Computed values

CuC2H3PO3·H2O in P21/c by r²SCAN+U+rVV10 -> formation enthalpy -0.90 eV per atom
Na3TlF6 in P21/c by r²SCAN -> volume per atom 13.9 Å³/atom
FeScW₂O₈ in P1̄ by r²SCAN+U -> volume per atom 11.5 Å³/atom
ScMn6Ge6 in P6/mmm by r²SCAN -> shear modulus 101 GPa, Young's modulus of elasticity 244 GPa
Zr5H8 in I4/m by PBEsol -> ρ_calc 5.80 g/cm³, energy above the lowest-energy combination of other phases 18 meV atom⁻¹, density of states at the Fermi level 0.28 per eV per atom
MnFe₄Ge₆ in C2, (101̄) surface by r²SCAN -> surface energy σ 1.22 J m-2
Co₃Ga₃Ge in R3̄m by r²SCAN -> total magnetic moment per atom 0.24 μB/atom
Ti₉O₂N₄ in P3̄c1, (101̄3) surface by r²SCAN -> surface energy σ 2.29 J m-2
Sc₃S in Cmcm by r²SCAN -> formation enthalpy -0.99 eV per atom
PdSn4 in Ccce by r²SCAN -> K_0 65 GPa [expt.: bulk modulus = 89 GPa (powder)]
K2V3Te6 in C2/m by r²SCAN+rVV10 (remark: the magnetic order is undecided) -> total magnetic moment per atom 0.48 μB/atom
Li₂Fe₂Si₄O₁₁ in P1̄ by r²SCAN+U -> shear modulus 44 GPa, Young's modulus of elasticity 113 GPa
IrSi₂ in Fm3̄m, (331) surface by r²SCAN -> work function φ 4.94 eV
KGeP in P6₃mc by r²SCAN -> shear modulus 28 GPa, Young's modulus of elasticity 67 GPa
MoCrAl₂B₂ in Amm2 by r²SCAN -> shear modulus 152 GPa, Young's modulus of elasticity 369 GPa
Ba₂Ca₂As₂O in I4/mmm by r²SCAN+rVV10 -> volume per atom 26.6 Å³/atom